DFT results

Q: What does DFT-PBEsol give for ScZrBi in I4/mmm?
A: The calculated band gap is 0.00 eV.

Q: What does r²SCAN+D3(BJ) give for Mo3S4Se2 in Cm (+3% biaxial strain in the (001) plane, other dimensions held)?
A: The calculated band gap is 0.74 eV.

Q: What does HISS give for Ni₄Cu₃In₃ in P2/m?
A: The calculated band gap is 0.00 eV.

Q: What does GW (G0W0 from PBEsol) give for Ga₂Al₃PAs₄ in Imm2 (fixed In₂Al₃PAs₄ cell)?
A: The calculated band gap is 1.58 eV.

Task: estimate the DFT-r2SCAN result for Rh₅Cu₂ in Immm (fixed Co₅Cu₂ cell).
Answer: calculated band gap 0.00 eV

Task: estimate the rVV10 result for C18H12N4 in P-1.
Answer: calculated band gap 1.43 eV

Q: What does GW (G0W0 from PBEsol) give for Li₂PtAl in F4̄3m?
A: The calculated band gap is 0.00 eV.

Q: What does r²SCANh give for Ca₄NiO₆ in R3̄c?
A: The calculated band gap is 2.63 eV.

Task: estimate the r²SCAN+rVV10 result for Ir₃Pt₅ in P4/mmm.
Answer: calculated band gap 0.00 eV

Q: What does r²SCAN+D3(BJ) give for cadmium selenide (CdSe) in R3̄m?
A: The calculated band gap is 1.17 eV.
In the lab, CdSe (phase not stated) shows a band gap of 1.74 eV (bulk material).

Task: estimate the DFT-PBEsol result for PtAuAg2 in R-3m (+2.4% uniaxial strain along [0001]).
Answer: calculated band gap 0.00 eV

Q: What does optB88-vdW give for PbZn₂O₃ in Immm?
A: The calculated band gap is 1.75 eV.

Q: What does DFT-HSE06 give for HfTiZr₄Si₄ in P4/m (+1% isotropic strain within the (001) plane)?
A: The calculated band gap is 0.00 eV.

Q: What does DFT-HSE06 give for ZnHfO₃ in R3̄?
A: The calculated band gap is 5.72 eV.

Q: What does M06 give for CuInSeS in P-4?
A: The calculated band gap is 1.43 eV.
Experimentally, CuInSeS (alloy, I-42d) has a band gap of 1.2 eV.

Q: What does DFT-PBEsol give for NbCo in P2/m?
A: The calculated band gap is 0.00 eV.